First-principles data

According to PBEsol, a neutral S vacancy in Hf2S in P63/mmc (24-atom cell) has a density of states within about 0.4 eV of the Fermi level of 0.478 states/eV per atom.

At the LDA level, Pb<sub>2</sub>STe (11-20) in R-3m, rhombohedral (8.7 Å thick) shows an ionization potential of 4.84 eV.

According to RPBE, TiZrSi<sub>4</sub> (110) in F222, orthorhombic (8.6 Å thick) (remark: doubtful: it includes the strain energy of another functional's geometry) has a surface energy of 1.82 J/m².

According to PBEsol, a Bi substitutional on Ge in PbSiGe<sub>2</sub> in P-4m2, tetragonal (1 in every 16 substituted) has a lattice constant a of 4.186 Å, a lattice constant c of 6.049 Å, a mean distance from the doped site to its 4 nearest neighbours of 2.831 Å and a change in volume per atom of 2.449 %.

At the rSCAN level, BaSi (barium monosilicide) in Cmcm, orthorhombic shows a density of states at the Fermi level of 0.256 states/eV per atom.

At the PBEsol level, BaSrTi2O6 in Fm-3m shows a shear modulus (Hill average) of 117.4 GPa, a Young's modulus (Hill average) of 290.2 GPa, a Poisson's ratio (Hill average) of 0.236, a longitudinal speed of sound in a polycrystal of 7.727 km/s, a transverse speed of sound in a polycrystal of 4.542 km/s and an elastic Debye temperature of 651.8 K.

According to PBE+D3(BJ), a sheet of γ-gallium(II) selenide in R3m, rhombohedral (2 monolayers) has an ionization potential of 5.46 eV. Experiment gives GaSe (phase not stated) an ionisation energy of 5.4 eV.

At the rev-vdW-DF2 level, neutral H in an interstitial position in CdI2-type titanium ditelluride (27-atom cell, Te-rich growth conditions) shows a formation energy of 0.65 eV.

According to LDA, GaScO<sub>3</sub> (11-20) in R3c, rhombohedral (5.2 Å thick) (remark: doubtful: it includes the strain energy of another functional's geometry) has a surface energy of 1.59 J/m².

According to PBEsol, HfCo<sub>2</sub>Si<sub>2</sub> (100) in I4/mmm, tetragonal (5.5 Å thick) has a density of states within about 0.2 eV of the Fermi level of 1.001 states/eV per atom.

At the r2SCAN level, the (100) surface plane of In<sub>2</sub>O<sub>3</sub> (indium sesquioxide) in C2/m, monoclinic (11.6 Å thick) shows an ionization potential of 6.54 eV. Experiment gives In2O3 (Ia-3) an ionisation energy of 8.15 eV.

According to HSE06@PBE, AlIn<sub>3</sub>P<sub>4</sub> (11-20) in P3m1, trigonal (6.1 Å thick) has a theoretical smallest direct gap of 1.892 eV. Experimentally, AlIn3P4 (alloy, P63mc) has a band gap of 2.05 eV (nanostructure, 300 K, cathodoluminescence).